Computed values

crystal; space group; method; remark; formation energy [eV per atom]; observed
cubic GaCu2Mn; F-43m, no. 216; PBEsol; -; 0.0; -
trigonal Mo2Ta3CN4; P3m1, no. 156; BEEF-vdW; -; -0.7; -
tetragonal Sn4NiMn; P4/mmm, no. 123; LDA; "not the ground state; doubtful: it includes the strain energy of another functional's geometry"; 0.1; -
hexagonal CoInS2; P63/mmc, no. 194; MACE-MPA-0 (machine-learned potential); -; -0.3; -
cubic NiV4Nb; F-43m, no. 216; HSE06; doubtful: it includes the strain energy of another functional's geometry; 0.2; -
rhombohedral LiNaGe2Cl6; R3, no. 146; LDA; doubtful: it includes the strain energy of another functional's geometry; -1.4; -
trigonal GaIn5P6; P3m1, no. 156; WC; doubtful: it includes the strain energy of another functional's geometry; -0.2; -
trigonal TiZr2S2Se4; P3m1, no. 156; vdW-DF2; doubtful: it includes the strain energy of another functional's geometry; -1.4; -
TiSiC2; P-4m2; PBEsol; -; 0.0; -
trigonal Ni2PdCo7; P3m1, no. 156; r2SCAN; -; 0.0; -
orthorhombic InSbO4; Cmmm, no. 65; RPA@r2SCAN; -; -1.7; -
tetragonal Bi2GeTe4; I-4m2, no. 119; rSCAN; doubtful: it includes the strain energy of another functional's geometry; -0.1; Bi2GeTe4 (R-3m): formation enthalpy = -0.2218 eV/atom (powder, 298 K, EMF of concentration cells)
trigonal RhSrO6Br; P312, no. 149; MACE-MPA-0+D3(BJ) (machine-learned potential); -; -1.0; -
tetragonal Ni2HfAs2; I4/mmm, no. 139; AM05; -; -0.5; -
monoclinic Co7Ni3; C2/m, no. 12; r2SCAN; -; 0.0; -
NaBrF2; R-3m; RPA@r2SCAN; doubtful: it includes the strain energy of another functional's geometry; -1.8; -
triclinic IBrCl2; P-1, no. 2; HSE06+D3(BJ); -; -0.4; -
trigonal Pb2Sb2S3Po2; P-3m1, no. 164; mBEEF; doubtful: it includes the strain energy of another functional's geometry; -0.3; -
1T-PtS2; P-3m1; r2SCAN; doubtful: it includes the strain energy of another functional's geometry; -0.5; formation enthalpy = -108.8 kJ/mol
HgZn4Se2Te3; R3m; r2SCAN; -; -0.5; -
orthorhombic PtCoFeV; Pmmm, no. 47; PET-OMat-S (machine-learned potential); -; -0.3; -
tetragonal Au2VNb2; I4/mmm, no. 139; optB88-vdW; doubtful: it includes the strain energy of another functional's geometry; -0.1; -
orthorhombic AuSrGe2; Cmcm, no. 63; r2SCAN; -; -0.5; -
Y2Ta2Rh3; R-3m; BEEF-vdW; -; -0.4; -
trigonal Al2SSe2; P-3m1, no. 164; r2SCAN+D3(BJ); -; -1.0; -
trigonal CrNb2Ta3C6; P3m1, no. 156; PBEsol; -; -0.5; -
CdPd5AlGa; I4mm; r2SCAN; -; -0.6; -
triclinic C42F28; P-1, no. 2; r2SCAN+rVV10; -; -0.7; -
hexagonal LuKO2; P63/mmc, no. 194; rSCAN; doubtful: it includes the strain energy of another functional's geometry; -3.0; -
monoclinic Zr5VC6; C2/m, no. 12; BEEF-vdW; doubtful: it includes the strain energy of another functional's geometry; -0.8; -
cubic FeV3; Pm-3n, no. 223; PET-OMat-S (machine-learned potential); -; -0.2; -
monoclinic Bi2CdS4; C2/m, no. 12; optB88-vdW; doubtful: it includes the strain energy of another functional's geometry; -0.6; -